GFN1-xTB (tight binding) run on In₃P₂As in No. 186 finished: shear modulus (Hill average) = 21.38 GPa, Young's modulus (Hill average) = 57.59 GPa, energy relative to the P3m1 order with 33% unlike pairs = 0.710 meV/atom, Poisson's ratio (Hill average) = 0.347, Vickers hardness (empirical estimate) = 3.229 GPa, longitudinal speed of sound in a polycrystal = 4.304 km/s
PBE run on Sr₂HfTiO₆ in No. 38 finished: shear modulus (Hill average) = 70.84 GPa, Young's modulus (Hill average) = 179.7 GPa, Poisson's ratio (Hill average) = 0.268, longitudinal speed of sound in a polycrystal = 6.043 km/s, transverse speed of sound in a polycrystal = 3.402 km/s
PET-MAD-S 1.6 (machine-learned potential) run on Tl₃SbTe₃ in No. 160 finished: shear modulus (Hill average) = 5.10 GPa, Young's modulus (Hill average) = 13.80 GPa, elastic constant C11 = 20.36 GPa, elastic constant C12 = 12.27 GPa, elastic constant C13 = 11.54 GPa, elastic constant C33 = 31.17 GPa
MACE-MPA-0 (machine-learned potential) run on Sn₂SSe in No. 166, on the lattice of Pb2SSe finished: shear modulus (Hill average) = 19.78 GPa, Young's modulus (Hill average) = 49.91 GPa, elastic constant C11 = 58.83 GPa, elastic constant C12 = 19.40 GPa, elastic constant C13 = 25.58 GPa, elastic constant C33 = 55.45 GPa
EAM (force field) run on Pd₂Co₃ in No. 166 finished: shear modulus (Hill average) = 61.63 GPa, Young's modulus (Hill average) = 166.3 GPa, elastic constant C11 = 286.9 GPa, elastic constant C12 = 142.1 GPa, elastic constant C13 = 123.7 GPa, elastic constant C33 = 300.5 GPa
MACE-MPA-0 (machine-learned potential) run on SnSi₄C₅ in No. 82 finished: shear modulus (Hill average) = 134.0 GPa, Young's modulus (Hill average) = 325.2 GPa, elastic constant C11 = 339.0 GPa, elastic constant C12 = 97.09 GPa, elastic constant C13 = 131.7 GPa, elastic constant C33 = 303.9 GPa
MACE-MPA-0+D3(BJ) (machine-learned potential) run on SiTeO₄ in No. 65 finished: shear modulus (Hill average) = 75.85 GPa, Young's modulus (Hill average) = 204.7 GPa, Poisson's ratio (Hill average) = 0.349, longitudinal speed of sound in a polycrystal = 7.689 km/s, transverse speed of sound in a polycrystal = 3.702 km/s, elastic Debye temperature = 557.4 K
SevenNet-0 (machine-learned potential) run on Ba₃HfZr₂O₉ in No. 65 finished: shear modulus (Hill average) = 90.68 GPa, Young's modulus (Hill average) = 227.7 GPa
LDA run on CsCl-type thallous iodide in No. 221 finished: shear modulus (Hill average) = 11.46 GPa, Young's modulus (Hill average) = 30.22 GPa, Poisson's ratio (Hill average) = 0.318, longitudinal speed of sound in a polycrystal = 2.318 km/s, transverse speed of sound in a polycrystal = 1.197 km/s
SevenNet-l3i5 (machine-learned potential) run on Mg₃ZnSe₄ in No. 221 finished: shear modulus (Hill average) = 33.53 GPa, Young's modulus (Hill average) = 86.24 GPa, elastic constant C11 = 107.4 GPa, elastic constant C12 = 47.15 GPa, elastic constant C44 = 36.02 GPa
PBEsol run on α-CsPbI3 in Pm-3m finished: shear modulus (Hill average) = 7.47 GPa, Young's modulus (Hill average) = 19.61 GPa, elastic constant C11 = 43.68 GPa, elastic constant C12 = 4.27 GPa, elastic constant C44 = 3.37 GPa
MACE-MPA-0 (machine-learned potential) run on nickel finished: shear modulus (Hill average) = 94.93 GPa, Young's modulus (Hill average) = 248.4 GPa, elastic constant C11 = 290.1 GPa, elastic constant C12 = 179.1 GPa, elastic constant C44 = 136.0 GPa [experiment: shear modulus 78 GPa (fcc), Young's modulus 200 GPa (fcc), C11 250 GPa (single crystal, 298 K, demagnetised), C12 154.9 GPa (single crystal, 300 K), C44 124.2 GPa (single crystal, 298 K)]
MACE-MPA-0 (machine-learned potential) run on KLaHf₂S₆ in No. 123 (remark: doubtful: the cell is unstable against strain in DFT) finished: shear modulus (Hill average) = 31.83 GPa, Young's modulus (Hill average) = 82.32 GPa, elastic constant C11 = 130.5 GPa, elastic constant C12 = 30.30 GPa, elastic constant C13 = 33.42 GPa, elastic constant C33 = 141.9 GPa
PET-OMat-S (machine-learned potential) run on TaFeAl₁₀ in No. 149 finished: shear modulus (Hill average) = 67.86 GPa, Young's modulus (Hill average) = 169.1 GPa, elastic constant C11 = 189.3 GPa, elastic constant C12 = 59.98 GPa, elastic constant C13 = 73.42 GPa, elastic constant C33 = 210.1 GPa
PBE+D3(BJ) run on bismuth antimonide in No. 225 finished: shear modulus (Hill average) = 28.34 GPa, Young's modulus (Hill average) = 72.90 GPa, energy relative to the R3m structure = 30.65 meV/atom
PBEsol run on Ag₂In₂SeS₃ in No. 5 finished: shear modulus (Hill average) = 15.72 GPa, Young's modulus (Hill average) = 43.37 GPa, Poisson's ratio (Hill average) = 0.379, longitudinal speed of sound in a polycrystal = 3.934 km/s, transverse speed of sound in a polycrystal = 1.734 km/s
rigid-ion Morse (force field) run on Mg₃Zn₂O₅ in No. 166 finished: shear modulus (Hill average) = 105.4 GPa, Young's modulus (Hill average) = 263.8 GPa, elastic constant C11 = 320.4 GPa, elastic constant C12 = 107.8 GPa, elastic constant C13 = 101.8 GPa, elastic constant C33 = 326.6 GPa
PET-OMAD-S (machine-learned potential) run on Ag₄HfS₄ in No. 121 finished: shear modulus (Hill average) = 17.05 GPa, Young's modulus (Hill average) = 46.38 GPa, elastic constant C11 = 94.07 GPa, elastic constant C12 = 45.81 GPa, elastic constant C13 = 42.96 GPa, elastic constant C33 = 60.66 GPa
PBEsol run on 2H-SiGe finished: shear modulus (Hill average) = 55.93 GPa, Young's modulus (Hill average) = 136.7 GPa, elastic constant C11 = 166.3 GPa, elastic constant C12 = 46.58 GPa, elastic constant C13 = 30.58 GPa
MACE-MPA-0 (machine-learned potential) run on Nb₂Zr₂TiN₅ in No. 166 finished: shear modulus (Hill average) = 109.8 GPa, Young's modulus (Hill average) = 291.6 GPa, elastic constant C11 = 421.9 GPa, elastic constant C12 = 192.7 GPa, elastic constant C13 = 238.2 GPa, elastic constant C33 = 371.9 GPa
PBE run on GeTe in P63/mmc finished: shear modulus (Hill average) = 29.12 GPa, Young's modulus (Hill average) = 72.52 GPa, energy relative to the R3m structure = 70.22 meV/atom, Poisson's ratio (Hill average) = 0.245, longitudinal speed of sound in a polycrystal = 3.775 km/s, transverse speed of sound in a polycrystal = 2.193 km/s [experiment: GeTe (R3m): shear modulus 20 GPa (resonant ultrasound spectroscopy at room temperature), Young's modulus 50.9 GPa (resonant ultrasound spectroscopy at room temperature), Poisson's ratio 0.27 (resonant ultrasound spectroscopy at room temperature), longitudinal speed of sound 2.98 km/s (polycrystal, 300 K, resonant ultrasound); GeTe (rhombohedral, R3m): transverse speed of sound 1.959 km/s (ceramic, 300 K, ultrasonic flaw detector)]
PBE run on zirconium orthosilicate in No. 216 finished: shear modulus (Hill average) = 20.21 GPa, Young's modulus (Hill average) = 56.91 GPa [experiment: ZrSiO4 (zircon, I41/amd): shear modulus 109 GPa (single crystal, 298 K, isotropic average, nonmetamict), Young's modulus 165 GPa (ceramic, 298 K)]
PET-OMat-S (machine-learned potential) run on Hf6ZrC4N3 in R3m finished: shear modulus (Hill average) = 161.9 GPa, Young's modulus (Hill average) = 395.8 GPa, elastic constant C11 = 451.3 GPa, elastic constant C12 = 127.6 GPa, elastic constant C13 = 138.4 GPa, elastic constant C33 = 428.4 GPa
PET-OMat-S (machine-learned potential) run on Mo₄GaSe₄S₄ in No. 8 finished: shear modulus (Hill average) = 45.79 GPa, Young's modulus (Hill average) = 116.2 GPa